{"compound": "tetragonal ordered Ge0.5Si0.5O2", "space_group": "No. 119", "method": "DFT-PBE", "hole effective mass m_h* harmonically averaged over directions [mₑ]": 2.630}
{"compound": "2H-WSSe", "method": "HSE06@PBE", "calculated smallest direct gap [eV]": 2.282, "expt.": "WSSe (alloy, P63/mmc): optical gap 1.77 eV (1 layer, micro-photoluminescence peak)"}
{"compound": "tetragonal TaCo2Ti", "space_group": "No. 123", "method": "DFT-PBEsol", "magnetization M [μ_B/atom]": 0.00}
{"compound": "trigonal ReVS4", "space_group": "No. 164", "system": "+0.5% equibiaxial strain in (0001)", "method": "DFT (LDA)", "magnetization M [μ_B/atom]": 0.00}
{"compound": "orthorhombic NiPtCoFe", "space_group": "No. 47", "method": "WC", "magnetization M [μ_B/atom]": 1.38, "expt.": "Fe0.25Co0.25Ni0.25Pt0.25 (alloy, Fm-3m): saturation moment per atom 1.464 μB (magnetization isotherm at 50 K)"}
{"compound": "tetragonal ordered Ni3Ge0.5Si0.5", "space_group": "No. 123", "system": "-2% uniaxial deformation along [001]", "method": "DFT-r2SCAN", "remark": "doubtful", "density of states within about 0.2 eV of the Fermi energy [states/eV per atom]": 0.486}
{"compound": "B2 RuZr", "method": "DFT-PBE", "heat of formation [eV per atom]": -0.65, "expt.": "formation enthalpy -137 kJ/mol (calorimetry)"}
{"compound": "corundum-type rhodium(III) oxide", "system": "+1.5% equibiaxial strain in (10-10)", "method": "MACE-MPA-0+D3(BJ) (machine-learned potential)", "energy difference ΔE with respect to the unstrained lattice [meV atom⁻¹]": 4.331, "mean in-plane stress σ_∥ (positive = tensile) [GPa]": 4.254}
{"compound": "monoclinic SnO2 (tin dioxide)", "space_group": "No. 15", "method": "DFT-PBE", "smallest separation between any tin atom and another atom [angstrom]": 1.947}
{"compound": "hexagonal ordered In0.5Ga0.5S", "space_group": "No. 187", "method": "WC", "hole effective mass m_h* harmonically averaged over directions [mₑ]": 0.308}
{"compound": "trigonal AgPtRu2", "space_group": "No. 156", "system": "-3% equibiaxial strain in (0001)", "method": "PET-MAD-S 1.6 (machine-learned potential)", "energy difference ΔE with respect to the unstrained lattice [meV atom⁻¹]": 45.79, "mean in-plane stress σ_∥ (positive = tensile) [GPa]": -17.77}
{"compound": "orthorhombic lanthanum dititanate", "space_group": "No. 36", "system": "+1% equibiaxial strain in (001)", "method": "DFT-r2SCAN", "atomic volume [A^3/atom]": 12.8, "expt.": "unstrained La2Ti2O7 (P21): volume 12.65 Å³/atom (diffraction)"}
{"compound": "WMoS4", "system": "sheet, on the lattice of WMoSe4", "method": "DFT-PBEsol", "calculated smallest direct gap [eV]": 1.330}
{"compound": "orthorhombic CoRhMoTa", "space_group": "No. 47", "system": "at a pressure of 7.5 GPa", "method": "r2SCAN+rVV10", "calculated band-gap energy [eV]": 0.00}
{"compound": "trigonal Al4TeSe2S", "space_group": "No. 156", "system": "under +1.5% shear between [1-100] and [0001]", "method": "PBE+D3(BJ)", "softest optical mode frequency at q = 0 (negative if unstable) [1/cm]": 22.71}
{"compound": "Ga6N5P", "space_group": "Cm", "system": "+3% biaxial strain in the (001) plane", "method": "MACE-MPA-0 (machine-learned potential)", "energy difference ΔE with respect to the unstrained lattice [meV atom⁻¹]": 14.66, "mean in-plane stress σ_∥ (positive = tensile) [GPa]": 5.735}
{"compound": "rhombohedral Zr2CN", "space_group": "No. 166", "system": "-1.5% uniaxial deformation along [11-20]", "method": "PET-OMAD-S (machine-learned potential)", "energy difference ΔE with respect to the unstrained lattice [meV atom⁻¹]": 3.044, "longitudinal stress in uniaxial tension (+) or compression (−) [GPa]": -5.367}
{"compound": "orthorhombic Ti2TaSi6", "space_group": "No. 21", "method": "MACE-MPA-0 (machine-learned potential)", "polycrystalline shear modulus in the Voigt-Reuss-Hill approximation [GPa]": 131.8, "Hill-averaged Young's modulus [GPa]": 322.8, "Poisson's ratio (Hill)": 0.225, "v_L (polycrystal) [km/s]": 8.001, "S-wave velocity of the polycrystalline material [km/s]": 4.768, "Debye temperature from elastic wave velocities [K]": 649.4}
{"compound": "orthorhombic WIrO5", "space_group": "No. 38", "method": "DFT-PBEsol", "heat of formation [eV per atom]": -1.44}
{"compound": "As2Se3", "system": "sheet, on the lattice of As2S3", "method": "HSE06@PBE", "VBM depth below vacuum [eV]": 5.32}
{"compound": "hexagonal Ni3Mn", "space_group": "No. 187", "method": "DFT (LDA)", "heat of formation [eV per atom]": 0.02}
{"compound": "trigonal Zn2MgO3", "space_group": "No. 156", "system": "P3m1 site ordering, fraction of unlike pairs = 17%", "method": "MACE-MPA-0+D3(BJ) (machine-learned potential)", "relative energy taking the P3m1 atomic ordering with 33% unlike-species pairs as zero [meV atom⁻¹]": 1.736}
{"compound": "trigonal TiHf2S3Se3", "space_group": "No. 156", "method": "rSCAN", "CBM effective mass [mₑ]": 0.84}
{"compound": "rhombohedral InAgAsCl", "space_group": "No. 160", "method": "DFT-PBEsol", "D_calc [g/cc]": 5.060, "average nearest-neighbor distance [angstrom]": 2.540, "unit-cell edge length a [angstrom]": 4.263, "c lattice constant [angstrom]": 20.84, "avg. NN distance at the Ag site (4 neighbors) [angstrom]": 2.638}
{"compound": "orthorhombic NbTi2ZrN4", "space_group": "No. 65", "method": "PET-MAD-S 1.6 (machine-learned potential)", "softest optical mode frequency at q = 0 (negative if unstable) [1/cm]": -162.1}
{"compound": "rhombohedral ZrNCl (zirconium nitride chloride)", "space_group": "No. 166", "system": "-3% equibiaxial strain in (0001)", "method": "rev-vdW-DF2", "calculated band-gap energy [eV]": 1.76, "expt.": "unstrained ZrNCl (R-3m): band gap 2.5 eV"}
{"compound": "trigonal ZnPbSeTe", "space_group": "No. 156", "system": "same cell size and shape as PbCdSeTe", "method": "DFT-PBEsol", "CBM effective mass [mₑ]": 0.17}
{"compound": "cubic hafnium(IV) nitride", "system": "-2% equibiaxial strain in (111)", "method": "DFT-PBE", "remark": "doubtful", "energy difference ΔE with respect to the unstrained lattice [meV atom⁻¹]": 12.67}
{"compound": "hexagonal CoRh", "space_group": "No. 187", "system": "-2.4% equibiaxial strain in (10-10)", "method": "DFT-PBEsol", "atomic volume [A^3/atom]": 11.9}
{"compound": "cubic CoN (cobalt mononitride)", "space_group": "No. 216", "system": "-3.6% uniaxial deformation along [111]", "method": "DFT-PBE", "unit-cell edge length a [angstrom]": 4.238, "D_calc [g/cc]": 6.378, "average nearest-neighbor distance [angstrom]": 1.809, "minimum first-shell coordination distance d_min of Co [angstrom]": 1.809, "longest Co–X distance (X = first-shell neighbor) [angstrom]": 1.844, "average Poisson strain [%]": 1.392, "expt.": "unstrained CoN (zincblende, F-43m): a = 4.297 Å"}
{"compound": "rhombohedral ordered Sn0.2Si0.8C", "space_group": "No. 160", "system": "+2.4% equibiaxial strain in (11-20)", "method": "DFT-PBEsol", "unit-cell edge length a [angstrom]": 3.225, "c lattice constant [angstrom]": 40.15, "D_calc [g/cc]": 4.076, "average nearest-neighbor distance [angstrom]": 1.934, "minimum first-shell coordination distance d_min of Si [angstrom]": 1.882, "longest Si–X distance (X = first-shell neighbor) [angstrom]": 1.975}
{"compound": "rhombohedral InTiO3", "space_group": "No. 161", "method": "SevenNet-l3i5 (machine-learned potential)", "bulk modulus [GPa]": 88}